Computed values

## Na₂Zn₃SnAs₄ (Cm)
DFT (r2SCAN) results
volumetric mass density: 4.87 g cm⁻³
E_hull (compound itself excluded from the hull): 19 meV/atom
cohesion energy: 2.54 eV per atom
DOS at EF: 0.01 per eV per atom

## Sc3Hf3OsSb2 (P-62m)
DFT (r2SCAN) results
current spin polarization (I_maj − I_min)/(I_maj + I_min): 9 %
lowest Drude plasma frequency in any crystal direction: 1.79 eV
maximum directional plasma frequency ωp,max: 3.42 eV
ρλ figure of merit: 19.6 10⁻¹⁶ Ω m²
best-axis resistivity scaling figure of merit ρ0 × λ: 10.7 10⁻¹⁶ Ω m²
ρλ figure of merit along the least favorable axis: 33.5 10⁻¹⁶ Ω m²

## NaMoO₃ (Pnma)
DFT (r2SCAN) results
enthalpy of formation: -2.19 eV per atom

## HoZn₃ (Pnma)
DFT (r2SCAN) results
volumetric mass density: 8.47 g cm⁻³
E_hull (compound itself excluded from the hull): -8 meV/atom
DOS at EF: 0.42 per eV per atom

## NaY(TeO₃)₂ (P2₁/c)
DFT (r2SCAN) results
mean atomic volume: 15.3 Å^3/atom

## Li₂ZrF₆ (P3̄1m)
DFT (r2SCAN) results
ν_NQR(⁷Li): 0.010 MHz
CQ(⁷Li): 0.020 MHz

## XeCl₂ (P4₂/mnm)
r2SCAN+D3 results
magnetic moment per atom: 0.00 μB per atom

## Ba₂Pt (Pnma), spin polarization neglected
DFT (r2SCAN) results
mean atomic volume: 41.0 Å^3/atom

## Al(SCN)Cl2 (Pm)
r2SCAN+rVV10 results
magnetic moment per atom: 0.00 μB per atom

## In₃Te₂Se (C2/m)
DFT (r2SCAN) results
magnetic moment per atom: 0.00 μB per atom

## ScOs2Sb (Fm-3m)
DFT (r2SCAN) results
enthalpy of formation: -0.21 eV per atom

## CaZn₂AsP (P2/m)
DFT (r2SCAN) results
electron DOS mass: 0.50 m_e
effective electron mass mn* in the direction of lowest mass: 0.22 m_e
m*e along the heaviest axis: 1.27 m_e
energy of the next band above the CBM at the same k-point, relative to the CBM: 0.15 eV
hole DOS mass: 0.55 m_e
hole effective mass in the lightest direction: 0.28 m_e

## BiTe (Fm3̄m)
r2SCAN+rVV10 results
enthalpy of formation: -0.07 eV per atom
experimental value: BiTe (P-3m1): formation enthalpy = -34 kJ/mol (298 K, EMF of concentration cells)

## VMo₂SiC (Cmcm)
DFT (r2SCAN) results
volumetric mass density: 7.48 g cm⁻³
E_hull (compound itself excluded from the hull): 104 meV/atom
cohesion energy: 6.01 eV per atom
DOS at EF: 0.75 per eV per atom

## Na₂ZnBr₄ (Pmn2₁)
r2SCAN+rVV10 results
bulk elastic modulus: 15 GPa

## Nb2Cd (Fmmm)
r2SCAN+rVV10 results
volumetric mass density: 8.91 g cm⁻³
cohesion energy: 4.91 eV per atom
DOS at EF: 0.707 per eV per atom

## Na2Si2O5 (Pbcn)
r2SCAN+rVV10 results
volumetric mass density: 2.54 g cm⁻³
E_hull (compound itself excluded from the hull): 8 meV/atom
cohesion energy: 5.65 eV per atom
experimental value: density = 2.47 g/cm³ (high-temperature form)

## ThP₂Se₆ (P4₂/m)
r2SCAN+rVV10 results
magnetic moment per atom: 0.00 μB per atom

## Si₅B₂O₁₃ (P1)
r2SCAN+rVV10 results
enthalpy of formation: -2.90 eV per atom

## Sb₂Se₂S (R3̄m)
DFT (r2SCAN) results
ε∞: 17.55
lowest Γ-point optical vibrational wavenumber: 45 cm-1
highest phonon frequency at Γ with the non-analytical term correction: 244 cm-1
mean wavenumber of the polar vibrational modes: 70 cm-1

## MgIn2Se4 (P-1), gap: HSE06, wavelength: 1550, thickness: 500
an independent-particle absorption spectrum (r2SCAN, shifted to HSE06's gap) results
calculated absorption onset offset E_onset − Eg: 0.22 eV
refractive index at 1550 nm: 2.51
1550 nm birefringence: 0.069

## Mg₂PdIn₂ (P4/mmm)
r2SCAN+rVV10, for the best-conducting or the mean polarisation results
first plasmon energy Ep (best-conducting or mean polarisation): 11.84 eV

## Mg₂ZnBN₃ (Pmmm)
r2SCAN+rVV10 with independent particles and HSE06's gap results
ε∞ (IPA): 3.99
spread of the absorption onset energy E_onset between polarisations: 1.38 eV
maximum theoretical power conversion efficiency (PCE) of a solar absorber layer 500 nm thick: 4.0 %
α(589 nm): 0.00 per μm

## CaRh₆Si₄ (P6̄m2)
DFT (r2SCAN) results
volumetric mass density: 8.08 g cm⁻³
E_hull (compound itself excluded from the hull): -22 meV/atom
cohesion energy: 5.81 eV per atom
DOS at EF: 0.32 per eV per atom

## WO₃ (P6₃cm)
DFT (r2SCAN) results
magnetic moment per atom: 0.00 μB per atom

## LiAu2I3 (Fmmm)
r2SCAN+rVV10 results
lowest Γ-point optical vibrational wavenumber: -12 cm-1
highest phonon frequency at Γ with the non-analytical term correction: 235 cm-1

## LaGaH₆ (R3̄), temperature: 300, bands: hse06, carriers: holes, doping: 19
strained cells' stresses (r2SCAN) results
longitudinal modulus used as AMSET input: 115 GPa

## YNi₂ (I4/mmm), element: Ni
r2SCAN, with a core hole results
average Ni 2p3/2 binding energy (core-hole method): 852.29 eV
site-to-site spread in Ni 2p3/2 binding energy (max − min): 0.05 eV

## K₅CuAs₂ (P6₃/mmc)
r2SCAN+rVV10 results
calculated EP at the smallest direct gap: 0.00 eV

## Heusler Pd₂ZrAl
DFT (r2SCAN) results
magnetic moment per atom: 0.00 μB per atom

## rhombohedral GeSe (R3m)
r2SCAN+rVV10 results
electron DOS mass: 0.74 m_e
effective electron mass mn* in the direction of lowest mass: 0.16 m_e
m*e along the heaviest axis: 0.34 m_e
energy of the next band above the CBM at the same k-point, relative to the CBM: 0.75 eV
hole DOS mass: 1.47 m_e
hole effective mass in the lightest direction: 0.20 m_e

## V₂Fe₄H (P4/mmm)
DFT (r2SCAN) results
root mean square Fermi velocity: 4.06 10⁵ m/s
ω_p²(majority spin) − ω_p²(minority spin): 2.6 eV²